At the PBE+D3(BJ) level, an isolated sheet of Sn2SSe3 [Pm] (1 layer) shows a mean NN distance of 2.659 Å, a distance between the outermost atomic planes of 3.230 Å, a unit cell dimension a of 3.781 Å and a b lattice parameter of 6.539 Å.
According to HSE06@PBE, a (110)-oriented film of cadmium oxide CdO (about 9 Å thick) has a theoretical smallest direct gap of 1.391 eV.
Experiment gives undoped MgF2 (P42/mnm) a band gap of 12.4 eV (reflectance). At the HSE06@PBE level, S incorporated on the F sublattice (S_F) in pyrite-type MgF2 (1 in 16) shows a theoretical largest energy gap near the Fermi level of 3.593 eV, a theoretical E_LUMO − E_HOMO of 2.751 eV, a net spin magnetization integrated over the cell of 1 μ_B and a largest single-site spin moment (m_max) of 0.436 μ_B.
According to PBEsol, the (110) surface plane of vanadium nitride VN [F-43m] (13.8 Å film) has an electronic density of states near the Fermi level (within about 0.2 eV) of 0.798 states/eV per atom.
According to RPBE, the (110) surface plane of intermetallic NiRu [P4/mmm] (10.9 Å film) has a work function φ of 4.50 eV.
At the LDA level, the (010) surface plane of zirconium titanium silicide ZrTiSi2 [Pmn21] (20.1 Å film) shows an electronic density of states near the Fermi level (within about 0.2 eV) of 0.477 states/eV per atom.
At the PBE level, the (11-20) surface plane of Ge4Si3C [P3m1] (5.7 Å film) shows a work function φ of 4.75 eV.
According to PBE, the (010) surface plane of iridium molybdenum oxide IrMoO5 [Amm2] (5.9 Å film) has an electronic density of states near the Fermi level (within about 0.2 eV) of 0.412 states/eV per atom.
At the PBEsol level, intermetallic Fe5Co2Pt2Ni [P2/m] shows a mean atomic volume of 12.0 Å³ per atom.
According to PBE, Na4BrCl3 [Pm-3m] has an arithmetic mean of the Voigt and Reuss shear moduli of 13.52 GPa, a Hill Young's modulus EH of 33.87 GPa, a highest Γ-point phonon frequency of the simulation cell of 181.4 cm^-1, an alloy formation enthalpy from the Fm-3m parent compounds NaCl and NaBr of 9.179 meV atom⁻¹, a Voigt-Reuss-Hill Poisson ratio ν_VRH of 0.252 and a polycrystalline longitudinal sound velocity of 4.128 km s⁻¹.
When LiTaO3 (R3c) is measured, the density is 7450 kg/m³ (single crystal, trigonal 3m). According to PBEsol, LiTaO3 [C2/m] has a mass per unit volume of 6.590 g cm⁻³, a mean NN distance of 1.985 Å, a unit cell dimension a of 5.053 Å, a b lattice parameter of 9.564 Å, a unit-cell edge length c of 5.046 Å and a conventional-cell β of 102.9 °.
According to PBE, the (111) surface plane of L12 Ag3Au (7.2 Å film) has a mean NN distance of 2.921 Å, an extent of the slab's atomic coordinates along the surface normal of 4.787 Å and a shortest interatomic distance of 2.911 Å.
According to HSE06@PBE, the (100) surface plane of SiGeN2O [P21] (19.3 Å film) has a theoretical smallest direct gap of 4.410 eV.
At the r²SCAN level, the (110) surface plane of In2BrI [Amm2] (9.8 Å film) (remark: doubtful: it includes the strain energy of another functional's geometry) shows a surface formation energy of 0.10 J/m2.
According to r²SCAN, a neutral Nb vacancy defect (Vac_Nb) in niobium iron antimonide NbFeSb [F-43m] (24-atom cell) has a mean outward displacement of first-shell atoms from the defect site of -0.020 Å and a greatest distance moved by any host atom of 0.020 Å.
At the PBEsol level, a neutral Al vacancy (site 4 of 4) in GaAl2N3 [Cm] (36-atom cell, from the pure elements) shows an energy of formation of 9.50 eV.